| formula | space group | theory | volume [Å³ per atom] | measured |
|---|---|---|---|---|
| ordered ZnTe0.25S0.75 | P-43m | r2SCAN | 21.7 | - |
| MoReB | Fmmm | r2SCAN | 11.8 | - |
| ScBe12 | I4/mmm | r2SCAN | 9.0 | - |
| Ba4Mo5O15 | P4/m | PBEsol | 13.0 | - |
| O3-NaRhO2 | R-3m | r2SCAN | 10.7 | volume = 10.75 Å³/atom (diffraction) |
| niobium monotelluride | P-6m2 | r2SCAN+rVV10 | 21.4 | - |
| La2Ni2I | P-1 | r2SCAN | 26.4 | - |
| ScMgPd3 | I4mm | r2SCAN | 16.4 | - |
| CoSbTe | Pmn21 | r2SCAN | 20.9 | - |
| BiIBr2 | C2/m | r2SCAN+D3 | 38.4 | - |
| AgRhS2 | R3m | r2SCAN | 18.2 | - |
| strontium gallate | Fd-3m | HSE06 | 12.5 | SrGa2O4 (P21/c): volume = 14.42 Å³/atom (diffraction) |
| ZrCl4 | I4/mmm | r2SCAN+rVV10 | 26.2 | ZrCl4 (P2/c): volume = 27.82 Å³/atom (diffraction) |
| PbLaO2Cl | I4mm | r2SCAN | 21.1 | - |
| mercurous bromide | I4/mmm | optB86b-vdW | 30.4 | volume = 30.00 Å³/atom (diffraction) |
| TaNbO5 | Cm | r2SCAN+D4 | 13.8 | - |
| Co3SiP5 | Pmn21 | PBEsol | 12.6 | - |
| SrLaI4 | C2/c | r2SCAN+rVV10 | 39.0 | volume = 38.87 Å³/atom (diffraction) |
| Ta3Te4 | P6_3/m | r2SCAN+rVV10 | 25.7 | - |
| LaCd2SbO6 | R3 | HSE06 | 13.7 | - |
| NaNbO2 | P-6m2 | HSE06 | 10.9 | NaNbO2 (P63/mmc): volume = 11.01 Å³/atom (diffraction) |
| TeSe5 | P2 | optB86b-vdW | 26.5 | - |
| PtWO4 | Cmm2 | r2SCAN+rVV10 | 13.9 | - |
| CaPbHgF6 | P3m1 | r2SCAN | 15.0 | - |
| ScTiP2 | R-3m | r2SCAN+rVV10 | 16.8 | - |
| BaPbSn2 | R-3m | r2SCAN | 32.8 | - |
| LuCI | C2/m | r2SCAN+rVV10 | 23.0 | - |
| Rb3SnP3S8 | Cmcm | r2SCAN | 29.1 | - |
| Tl4CaF6 | R-3c | r2SCAN | 19.9 | - |
| RbNaSiO3 | P2_1 | r2SCAN | 15.1 | - |
| tantalum monohydride | P3_121 | PBEsol | 10.0 | - |
| ReGaSi | P4/nmm | r2SCAN+rVV10 | 13.5 | - |